Calculated properties

SnAl2SiO6 (P-6m2), at 3 GPa by PBE -> calculated band gap 0.00 eV
WC-type MoN (P-6m2), +0.8% biaxial strain in the (0001) plane by PET-MAD-S 1.6 (machine-learned potential) -> strain energy per atom 1.927 meV/atom, mean in-plane normal stress in the tension-positive convention 3.812 GPa
antimony(III) telluride, 2D slab, in-plane strain: +3%, biaxial by HSEsol -> E<sub>vac</sub> − E<sub>CBM</sub> 4.89 eV
Zn<sub>4</sub>HgMgS<sub>6</sub> (R3m) by PET-OMat-S (machine-learned potential) -> atomic volume 21.7 Å³ per atom
PdNi<sub>7</sub> (Fm-3m) by r²SCAN -> bulk modulus B<sub>0</sub> 198 GPa
ordered MoSe<sub>1.25</sub>S<sub>0.75</sub> (Cm), uniaxially strained by -0.5% along [010] by LDA -> directionally averaged hole effective mass (harmonic mean) 0.909 m_e, strain energy per atom 0.281 meV/atom, uniaxial stress σ (positive in tension) -0.973 GPa
FeSbTe<sub>4</sub> (P2/m) by LDA (remark: doubtful: it includes the strain energy of another functional's geometry) -> enthalpy of formation -0.02 eV atom⁻¹
ordered Mg<sub>0.75</sub>Zn<sub>0.25</sub>O (Cmmm) by PBEsol -> G<sub>H</sub> 107.0 GPa, E<sub>Hill</sub> 264.5 GPa, energy relative to the P4/mmm phase -0.96 meV/atom, VRH Poisson's ratio 0.236, polycrystalline longitudinal sound velocity 8.343 km s⁻¹
ZnGeCl<sub>6</sub>, 2D slab, same cell size and shape as ZnGeBr<sub>6</sub> by PBE -> E<sub>vac</sub> − E<sub>VBM</sub> 7.93 eV
zinc-blende gallium(III) arsenide (F-43m) by GW (G₀W₀@PBE) -> calculated minimum vertical band gap 1.313 eV [experiment: band gap 1.43 eV (sphalerite, at Γ)]
ScGe<sub>2</sub>SbTe<sub>5</sub> (P3m1) by revTPSS (remark: doubtful) -> conduction-band effective mass 0.57 m_e
ordered Ge<sub>1.5</sub>Si<sub>0.5</sub>C (P3m1), under an applied pressure of 3 GPa by PBEsol -> atomic volume 14.7 Å³ per atom
Pd<sub>3</sub>Pt<sub>3</sub>La<sub>2</sub> (P-4m2), (100) biaxial strain, ε = +1% by LDA -> atomic volume 17.8 Å³ per atom
Rh<sub>2</sub>Ru<sub>3</sub> (C2/m) by SevenNet-l3i5 (machine-learned potential) (remark: without LO-TO splitting) -> highest-frequency Γ mode without LO–TO splitting 247 cm⁻¹
AlCoRuNb (P4mm), uniaxially strained by +2% along [001] by r²SCAN -> atomic volume 13.9 Å³ per atom
PtPdSi<sub>2</sub> (Pmc2<sub>1</sub>), same cell size and shape as PdNiSi<sub>2</sub> by SCAN -> average DOS within approximately ±0.2 eV of the Fermi level 0.218 states/eV per atom
ZrSi<sub>2</sub>O<sub>6</sub> (C2) by PET-OMAD-S (machine-learned potential) -> atomic volume 15.7 Å³ per atom
NiPt<sub>2</sub>Fe (P4/mmm), (110) biaxial strain, ε = +1% by r²SCAN -> net magnetization 1.28 μB per atom
TiSiC<sub>2</sub> (P3m1) by PBE -> conduction-band effective mass 0.74 m_e
AlGa<sub>2</sub>ScS<sub>6</sub> (R3) by r²SCAN -> conduction-band effective mass 0.56 m_e
ordered PtGe<sub>0.5</sub>Si<sub>0.5</sub> (P2<sub>1</sub>/m) by WC (remark: doubtful: it includes the strain energy of another functional's geometry) -> enthalpy of formation -0.60 eV atom⁻¹
sapphire (aluminum oxide), ε<sub>biax</sub> = -3.6% in the (0001) plane, all other strains zero by PBE -> ⟨d<sub>NN</sub>⟩ 1.826 Å, d<sub>min</sub>(O–first shell) 1.826 Å, first-shell O bond distance (max.) 1.944 Å
Heusler SnCuRh<sub>2</sub> (Fm-3m), (001) biaxial strain, ε = +2.4% by PBEsol -> atomic volume 14.8 Å³ per atom [experiment: unstrained SnCuRh2 (Fm-3m): volume 14.51 Å³/atom (diffraction)]
A15 trivanadium silicide (Pm-3n) by LDA (remark: doubtful: it includes the strain energy of another functional's geometry) -> enthalpy of formation -0.51 eV atom⁻¹ [experiment: formation enthalpy -36 kcal/mol (298 K)]
cobalt(II) orthosilicate (Fd-3m), (001) biaxial strain, ε = +0.5% by PET-OMat-S (machine-learned potential) -> strain energy per atom 0.484 meV/atom, mean in-plane normal stress in the tension-positive convention 1.509 GPa
V3RuCN3 (P3m1) by r²SCAN+rVV10 -> atomic volume 9.0 Å³ per atom
CuNi (P-6m2), at 7.5 GPa by PBE (remark: doubtful) -> average DOS within approximately ±0.2 eV of the Fermi level 0.830 states/eV per atom, spin polarization near the Fermi level -13.87 %, largest on-site spin moment 0.118 μ_B
Pb<sub>2</sub>Sc<sub>2</sub>CP<sub>2</sub> (P-6m2) by PBE -> density of states at the Fermi level 0.361 states/eV per atom
ordered PbS<sub>0.25</sub>Se<sub>0.25</sub>Te<sub>0.5</sub> (Pmm2), (010) biaxial strain, ε = -0.8% by PET-OMAD-S (machine-learned potential) -> atomic volume 29.8 Å³ per atom
cubic chromium mononitride by PBE (remark: not the ground state) -> average DOS within approximately ±0.2 eV of the Fermi level 1.222 states/eV per atom, mean carrier speed at the Fermi energy 2.335 10⁵ m/s, spin polarization near the Fermi level 63.95 %, largest on-site spin moment 1.807 μ_B [experiment: ordered moment 2.4 μB (for Cr, in the orthorhombic phase below the Néel point, by neutron diffraction)]
NiMnBa<sub>2</sub>O<sub>6</sub> (P4/mmm), uniaxially strained by -0.5% along [110] by PBE -> atomic volume 12.4 Å³ per atom
B1 indium(III) nitride by SevenNet-l3i5 (machine-learned potential) -> enthalpy of formation 0.26 eV atom⁻¹ [experiment: InN (wurtzite, P63mc): formation enthalpy -21 kJ/mol (298 K)]